Calculated properties

Task: estimate the optB88-vdW result for minium (trilead tetraoxide).
Answer: theoretical width of the largest electronic gap close to E<sub>F</sub> 1.238 eV and theoretical gap between the highest occupied and lowest unoccupied levels 1.238 eV
Experiment gives Pb3O4 (P42/mbc) a band gap of 2.25 eV (red lead).

Task: estimate the DFT-r2SCAN result for Ge substituting for Se in β-GaSe [P63/mmc] (1 in 16) (remark: doubtful).
Answer: theoretical width of the largest electronic gap close to E<sub>F</sub> 0.432 eV
In experiments on undoped GaSe (P63/mmc), the band gap is 2.01 eV (295 K, photoluminescence peak).

Q: What does DFT-PBEsol give for a Ni-on-Cu substitution (Ni<sub>Cu</sub>) in chalcopyrite copper aluminum selenide [I-42d] (doped with 10% nickel) (remark: doubtful)?
A: The theoretical width of the largest electronic gap close to E<sub>F</sub> is 0.515 eV.
In the lab, undoped CuAlSe2 (I-42d) shows a band gap of 2.74 eV (single crystal, 77 K, photoreflectance A exciton).

Q: What does DFT-HSE06 give for melilite-type distrontium magnesium disilicate?
A: The theoretical width of the largest electronic gap close to E<sub>F</sub> is 6.308 eV and the theoretical gap between the highest occupied and lowest unoccupied levels is 6.308 eV.
Measurements on it find an optical gap of 7.29 eV (powder, 10 K, host exciton peak in synchrotron VUV excitation spectrum).

Q: What does HISS give for orthorhombic barium gadolinium gold selenide BaGdAuSe<sub>3</sub> [Cmcm] (remark: doubtful: the step to a band edge, which was taken from another method's bands, may not hold here)?
A: The theoretical width of the largest electronic gap close to E<sub>F</sub> is 2.200 eV and the theoretical gap between the highest occupied and lowest unoccupied levels is 2.200 eV.

Q: What does GW (G₀W₀@r2SCAN) give for a neutral S vacancy (V<sub>S</sub>) (next to 3 Hg and 1 Mg) in monoclinic magnesium mercury zinc sulfide MgHg<sub>3</sub>Zn<sub>2</sub>S<sub>6</sub> [Cm] (36-atom simulation cell)?
A: The theoretical width of the largest electronic gap close to E<sub>F</sub> is 2.236 eV and the theoretical gap between the highest occupied and lowest unoccupied levels is 2.236 eV.

Q: What does DFT-r2SCAN give for Br substituting for S in Sc3CrS6 [R-3] (4.17% Br)?
A: The theoretical width of the largest electronic gap close to E<sub>F</sub> is 0.959 eV and the theoretical gap between the highest occupied and lowest unoccupied levels is 0.000 eV.

Q: What does HSE12s give for trigonal MgPb<sub>2</sub>S<sub>2</sub>Se [P3m1]?
A: The theoretical width of the largest electronic gap close to E<sub>F</sub> is 0.873 eV and the theoretical gap between the highest occupied and lowest unoccupied levels is 0.873 eV.